DFT results

monoclinic ordered W0.5Mo0.5SSe in Pm, phosphorus dopant on a sulfur site (P_S) (site 2 of 4), substituted fraction x = 1/8; rVV10; calculated widest gap in the density of states around E_F: 0.482 eV; calculated electronic gap between occupied and empty levels: 0.000 eV; vs experimental value: W0.5Mo0.5SSe (alloy, P63/mmc): optical gap = 1.74 eV (nanostructure, UV-Vis absorbance)
trigonal HfSnSSe3 in P3m1, nitrogen dopant on a sulfur site (N_S), substituted fraction x = 1/4; HSE; calculated widest gap in the density of states around E_F: 0.664 eV; calculated electronic gap between occupied and empty levels: 0.000 eV